Computed values

At the r2SCAN+rVV10 level, tetragonal BaMgAu (space group P4/nmm) shows a density of states within about 0.2 eV of the Fermi level of 0.679 states/eV per atom.
According to DFT (PBEsol), Li (space group I4/mmm) has a bulk modulus of 14 GPa. Experiment gives Li (bcc, Im-3m) a bulk modulus of 11.6 GPa (298 K).
At the DFT (PBEsol) level, tetragonal Hf2MnPt9 (space group P4/mmm) (ferromagnetic) shows a formation energy of -0.84 eV per atom.
According to DFT (PBEsol), Ag2In4BiSbSe4 (space group C222) has a volume of 30.2 Å³ per atom.
At the DFT (PBEsol) level, rhombohedral Pb3Hg4STe6 (space group R3m) shows a volume of 37.8 Å³ per atom.
According to SevenNet-l3i5 (machine-learned potential), TaSi3C4 (space group R3m) has a lowest optical phonon at the zone centre (negative if imaginary) of 85.24 cm⁻¹.
At the PET-OMat-S (machine-learned potential) level, monoclinic ordered Hf0.75Zr0.25PdGe (space group Pm) (+0.5% (001) biaxial strain) shows a volume of 17.2 Å³ per atom.
According to r2SCAN meta-GGA, orthorhombic BaSrMgS2I2 (space group Cmmm) has a mean electron effective mass of 0.46 electron masses.
At the LDA+U level, H4MnO2Cl2 (space group C2/m) (remark: not the ground state) shows a hole mass (harmonic mean over directions) of 1.327 m_e and a largest spin moment on one atom of 4.513 μB.
According to DFT (PBEsol), tetragonal MgLa2Cu3Al4 (space group P-4m2) has a bulk modulus of 80 GPa.
According to DFT (PBEsol), LaZn2GeO (space group Cmcm) (on the lattice of LaZn2GeC) has a density of states within about 0.2 eV of the Fermi level of 0.458 states/eV per atom.
According to PBEsol+D3(BJ), hexagonal strontium digallide (space group P6/mmm) (uniaxially strained by +4.5% along [1-100], zero transverse strain) has a density of states within about 0.2 eV of the Fermi level of 0.530 states/eV per atom, a mean Fermi velocity of 4.867 10⁵ m/s and a uniaxial stress, positive in tension of 4.969 GPa.
At the DFT-LDA level, 4H-SnS2 (space group P63mc) (at 6 GPa) shows a calculated smallest direct gap of 1.146 eV. Experiment gives SnS2 (P-3m1) at ambient pressure a smallest direct gap of 2.88 eV (optical measurement).
At the HSE06 hybrid DFT level, tetragonal MgPb4SSe4 (space group I4/m) shows a lattice constant a of 9.453 Å, a lattice constant c of 6.091 Å, a density of 7.329 g/cm³, a mean distance to the nearest neighbour of 2.820 Å, a shortest distance from Pb to its first shell of neighbours of 2.901 Å and a longest distance from Pb to its first shell of neighbours of 3.254 Å.
According to EAM (force field), triclinic Ag5PdAl (space group P1) (under 16 GPa) has a volume of 14.9 Å³ per atom.
At the DFT (PBEsol) level, tetragonal ordered Ca2PBr0.5Cl0.5 (space group I-4) shows a calculated smallest direct gap of 1.544 eV.